Q: What does SCAN give for VPd2Au (R-3m) (remark: doubtful: it includes the strain energy of another functional's geometry)?
A: The formation enthalpy is -0.19 eV per atom.

Q: What does MS1 give for Mn4N (Pm-3m, #221) (+1.5% biaxial strain in the (110) plane)?
A: The electronic density of states near the Fermi level (within about 0.2 eV) is 0.913 states/eV per atom, the DOS spin polarization near E_F is 47.09 % and the largest on-site spin moment is 3.012 Bohr magnetons.
In experiments on unstrained Mn4N (ε, Pm-3m), the ordered moment is 3.53 μB (for Mn, 300 K, corner site Mn I (0,0,0), neutron diffraction).

Q: What does rev-vdW-DF2 give for RaO10 (P4/mmm)?
A: The spectral reflectance at 589 nm is 28.61 %, the refractive index at a wavelength of 589 nm is 2.952, the Im(ñ) at 589 nm is 0.960, the refractive index at a wavelength of 193 nm is 1.045 and the Im(ñ) at 193 nm is 0.551.

Q: What does Stillinger-Weber (force field) give for Cd2Zn4SeTe5 (P3m1, #156)?
A: The bulk modulus K is 51 GPa.

Q: What does LDA give for InAlAs2 (P3m1, #156)?
A: The theoretical lowest direct band-gap energy E_dir is 0.587 eV.

Q: What does r²SCAN+rVV10 give for Ga4N2PSb (R3m, #160) (on the lattice of Al4N2PSb)?
A: The mean nearest-neighbour distance is 2.119 Å and the avg. 1NN shell distance (Ga site) is 2.044 Å.

Q: What does SOGGA give for Fe2Pd3Pt2Ni (Amm2, #38) (-4.5% uniaxial strain along [010], other dimensions held)?
A: The electronic density of states near the Fermi level (within about 0.2 eV) is 1.024 states/eV per atom, the DOS spin polarization near E_F is -29.49 %, the largest on-site spin moment is 2.828 Bohr magnetons and the uniaxial stress (+ tensile, − compressive) is -22.69 GPa.

Q: What does OFR2 give for Co8NiAg (P3m1, #156)?
A: The theoretical bandgap is 0.00 eV.

Q: What does HSE06+D3 give for POCl3 (Pmn21, #31) (at 1.5 GPa)?
A: The theoretical bandgap is 6.44 eV.

Q: What does HSE06 give for RbYIn2Br6 (R3, #146) (+1.6% biaxial strain in the (10-10) plane)?
A: The volume is 41.4 A^3/atom.

Task: estimate the r²SCAN+rVV10 result for C14 TiCr2 (-3% biaxial strain in the (0001) plane).
Answer: electronic density of states near the Fermi level (within about 0.4 eV) 0.715 states/eV per atom, ΔE vs. the undeformed cell 25.29 meV/atom and average in-plane normal stress (+ tensile, − compressive) -10.02 GPa

Q: What does LDA give for C5H16N2O10P2 (P-1, #2) (at 1 GPa)?
A: The volume is 7.8 A^3/atom.
Measurements on C5H16N2O10P2 (P-1) at ambient pressure find a volume of 8.76 Å³/atom (193 K, diffraction).